rhombohedral Co2Se3S12 (R3, no. 146) by DFT-PBE => mass density 2.76 g/cm^3, decomposition energy ΔE_d (compound minus competing phases) 32 meV per atom, atomisation energy per atom 3.32 eV atom⁻¹
MgMnO2 (C2/c) by r2SCAN+U => magnetization M 0.00 μB per atom
FeNiBe2 (I4/mmm) by DFT-r2SCAN => mean atomic volume 9.2 Å³ per atom
orthorhombic Rb2AgTaS4 (Fddd, no. 70) by r2SCAN+rVV10 => mass density 4.21 g/cm^3, atomisation energy per atom 4.39 eV atom⁻¹
tetragonal Fe6Pd2N (I4/mmm, no. 139) by a learned potential, on a structure that the potential relaxed and DFT didn't => V_MLIP (MLIP-relaxed geometry, not DFT-relaxed) 12.20 Å³ per atom, MLIP formation energy (MLIP-relaxed structure, no DFT relaxation) 0.074 eV atom⁻¹, ΔE_MLIP vs. competing phases (MLIP-relaxed, not DFT-relaxed) 188 meV per atom
tetragonal KRu4O8 (I4/m, no. 87) by DFT-r2SCAN => maximum atomic magnetic moment μ_max 0.80 μ_B, magnetisation μ_0M 0.00 T, absolute spin polarisation at the Fermi level 0.0 %, ferromagnetic stabilization energy relative to the lowest competing magnetic order -65 meV per magnetic atom
hexagonal V2CoB6 (P6/mmm, no. 191) by DFT-r2SCAN => maximum atomic magnetic moment μ_max 1.53 μ_B, magnetisation μ_0M 0.00 T, absolute spin polarisation at the Fermi level 0.0 %, ferromagnetic stabilization energy relative to the lowest competing magnetic order -45 meV per magnetic atom
BaAgP (P63/mmc) by HSEsol => magnetization M 0.00 μB per atom
orthorhombic sodium tantalum oxide (Pnma, no. 62) by DFT-PBE => mean atomic volume 12.1 Å³ per atom; vs expt.: volume = 12.54 Å³/atom (diffraction)
tetragonal Ta2Be (I4/mcm, no. 140) by DFT-PBE => mean atomic volume 14.9 Å³ per atom
trigonal Cr3TeBr6Cl (P3m1, no. 156) by r2SCAN+rVV10 => mass density 4.64 g/cm^3, atomisation energy per atom 3.21 eV atom⁻¹
orthorhombic TiWB2 (Amm2, no. 38) by DFT-PBE => B_0 282 GPa
hexagonal MgRuSi (P-62m, no. 189) by DFT-r2SCAN => calculated VBM–CBM gap 0.00 eV
MnSO4 (Fdd2) by r2SCAN+U => maximum atomic magnetic moment μ_max 4.24 μ_B, magnetisation μ_0M 0.00 T, ferromagnetic stabilization energy relative to the lowest competing magnetic order -6.4 meV per magnetic atom; vs expt.: MnSO4 (Cmcm): ordered moment = 4.8 μB (for Mn, 4.2 K, neutron powder diffraction)
orthorhombic MoMn3B4 (Pmn2_1, no. 31) by DFT-r2SCAN => ΔE_f -0.43 eV atom⁻¹
orthorhombic B2CS (Pna2_1, no. 33) by DFT-r2SCAN => mass density 3.08 g/cm^3, atomisation energy per atom 5.96 eV atom⁻¹
rhombohedral TlFeF6 (R-3, no. 148) by DFT-HSE06 => mean atomic volume 15.4 Å³ per atom
bcc antimony by DFT-PBE => magnetization M 0.00 μB per atom
hexagonal La2ScCl9 (P6_3, no. 173) by DFT-HSE06 => magnetization M 0.00 μB per atom
YTaNb3N5 (R-3m) by DFT-r2SCAN => mean atomic volume 11.3 Å³ per atom
monoclinic KHg(CN)3 (P2_1, no. 4) by r2SCAN+rVV10 => mass density 3.50 g/cm^3, decomposition energy ΔE_d (compound minus competing phases) 395 meV per atom, atomisation energy per atom 4.72 eV atom⁻¹
rhombohedral Cd2TiGeO6 (R-3, no. 148) by DFT-HSE06 => magnetization M 0.00 μB per atom
orthorhombic CsFePdF6 (Imma, no. 74) by DFT-r2SCAN => mass density 4.50 g/cm^3, decomposition energy ΔE_d (compound minus competing phases) -6 meV per atom, atomisation energy per atom 4.00 eV atom⁻¹; vs expt.: CsFePdF6 (cubic, Fd-3m): density = 4.51 g/cm³ (X-ray)
hexagonal Ta3B8 (P6/mmm, no. 191) by DFT-r2SCAN => ΔE_f -0.58 eV atom⁻¹